hexagonal ordered BaCuP0.5Sb0.5 [P-6m2] | PET-OMAD-S (machine-learned potential) | isotropic shear modulus μ (Hill approximation) 27.85 GPa | modulus of elasticity (Hill average) 71.06 GPa | elastic stiffness coefficient c11 99.49 GPa | elastic stiffness coefficient c12 44.16 GPa | elastic stiffness coefficient c13 32.91 GPa | elastic stiffness coefficient c33 68.17 GPa
HfPtSe4 [P2/m], +1.6% biaxial strain in the (100) plane | PBE+D3(BJ) | V/N 22.8 Å³/atom
rhombohedral AgBiS2 [R-3m], ε_[11-20] = +2.4%, uniaxial | PBEsol | strain energy 2.471 meV atom⁻¹ | uniaxial tensile stress (negative in compression) 1.565 GPa
rhombohedral CrMnPt2Cd2 [R3m] | PET-OMat-S (machine-learned potential) (remark: not the ground state) | elastic stiffness coefficient c44 19.21 GPa
hexagonal Co3Fe [P-6m2] | RPBE (remark: doubtful: it includes the strain energy of another functional's geometry) | formation energy from the elements 0.06 eV atom⁻¹
tetragonal ordered InP0.5As0.5 [P-4m2], (001) in-plane biaxial strain of +0.75% | PBEsol | V/N 26.8 Å³/atom
WTaCN [Pm], +4.5% biaxial strain in the (001) plane | r2SCAN | V/N 11.4 Å³/atom
tetragonal OsPt2Ni [P4/mmm] | PBE | electronic DOS in a window of about ±0.2 eV centered on the Fermi energy 1.271 states/eV per atom
In2GaP2As [Imm2] | r2SCAN | V/N 24.6 Å³/atom
Zr3Ti3C2N4 [Cm], +1% uniaxial strain along [010] | r2SCAN | calculated band-gap energy 0.00 eV
orthorhombic Al3N2P [Imm2] | PET-OMat-S (machine-learned potential) (remark: without LO-TO splitting) | highest phonon wavenumber at q = 0 (without LO–TO splitting) 639 cm^-1
orthorhombic PtNi4Si10 [Immm] | PET-OMat-S (machine-learned potential) | K0 150 GPa
triclinic ordered LiInSi0.5Ge1.5O6 [P1] | MACE-MPA-0 (machine-learned potential) | K0 90 GPa
hexagonal HfP [P6_3/mmc] | LDA | electronic DOS in a window of about ±0.2 eV centered on the Fermi energy 0.499 states/eV per atom | mean Fermi velocity ⟨vF⟩ 4.994 10⁵ m/s
orthorhombic Mn2FeNi3 [Cmmm] | PBE | magnetic moment 0.81 Bohr magnetons per atom
rock-salt CsBr | LDA | calculated band-gap energy 4.23 eV; vs experiment: CsBr (Pm-3m): band gap = 7.3 eV
SmMn5Ga7 [Imm2] | PBE | V/N 15.2 Å³/atom
rhombohedral MgFeO2 [R-3m], (0001) in-plane biaxial strain of +1.6% | PBE | electronic DOS in a window of about ±0.2 eV centered on the Fermi energy 0.458 states/eV per atom | mean Fermi velocity ⟨vF⟩ 2.046 10⁵ m/s | spin polarization ratio near the Fermi energy -100 % | max. atomic spin moment ms 3.556 μB
monoclinic ordered HfSnS3.5Se0.5 [Cm] | mBJ | mh* (harmonic average over directions) 0.918 m0
gamma-TiAl [P4/mmm] | EAM (force field) | isotropic shear modulus μ (Hill approximation) 22.54 GPa | modulus of elasticity (Hill average) 61.07 GPa | elastic stiffness coefficient c11 137.4 GPa | elastic stiffness coefficient c12 42.53 GPa | elastic stiffness coefficient c13 55.89 GPa | elastic stiffness coefficient c33 72.85 GPa; vs experiment: TiAl (γ, P4/mmm): shear modulus = 75.7 GPa (298 K), Young's modulus = 175 GPa
Al2NP [P3m1], +2.25% shear strain between [0001] and [1-100] | PET-OMat-S (machine-learned potential) (remark: without LO-TO splitting) | highest phonon wavenumber at q = 0 (without LO–TO splitting) 626 cm^-1
monoclinic YScTi2O7 [C2], ε_[100] = -1%, uniaxial | PBEsol | lattice constant a 6.447 angstrom | b-axis lattice constant 9.152 angstrom | unit-cell parameter c 5.198 angstrom | calculated density 3.760 g/cm3 | average nearest-neighbor distance ⟨dNN⟩ 1.886 angstrom | shortest bond length from Sc to its first coordination sphere 2.069 angstrom
PtPdSi2 [P21/m], -2% biaxial strain in the (001) plane | PBEsol | calculated band-gap energy 0.00 eV
hexagonal ordered Mo0.5W0.5S2 [P-6m2], (0001) in-plane biaxial strain of -2% | PBE+D3(BJ) | out-of-plane strain normal to (0001) 0.678 %
trigonal CrMoN2 [P-3m1] | PBE (remark: doubtful) | electronic DOS in a window of about ±0.2 eV centered on the Fermi energy 0.680 states/eV per atom | mean Fermi velocity ⟨vF⟩ 4.375 10⁵ m/s
CdI2-type MgI2 [P-3m1] | PBE+D3(BJ) | calculated min. direct gap 3.751 eV
α-AuO2F6, at p = 3 GPa | r2SCAN+D3(BJ) (remark: doubtful: the average over energy may be far from the value at the Fermi level itself, and can even change the other way) | electronic DOS in a window of about ±0.2 eV centered on the Fermi energy 0.706 states/eV per atom
MnZrO3 [R-3], on the lattice of MnTiO3 | r2SCAN | max. atomic spin moment ms 4.380 μB
tetragonal Mo2N [I4_1/amd], (001) in-plane biaxial strain of +3.6% | LDA | electronic DOS in a window of about ±0.2 eV centered on the Fermi energy 0.667 states/eV per atom
Pb4SSeTe2 [Pmm2], +0.8% biaxial strain in the (010) plane | PBEsol (remark: doubtful: the gap is so narrow that the bands may be inverted) | mh* (harmonic average over directions) 0.100 m0
orthorhombic Sb2Se3 [Pnma], +1.5% biaxial strain parallel to (100), zero out-of-plane strain | PBE+D3(BJ) | average nearest-neighbor distance ⟨dNN⟩ 2.687 angstrom | shortest bond length from Se to its first coordination sphere 2.633 angstrom | first-shell Se bond distance (max.) 2.811 angstrom
orthorhombic Ca2RuO4 [Cmce], (001) in-plane biaxial strain of +1% | r2SCAN | V/N 12.6 Å³/atom; vs experiment: unstrained Ca2RuO4 (Pbca): volume = 12.69 Å³/atom (diffraction)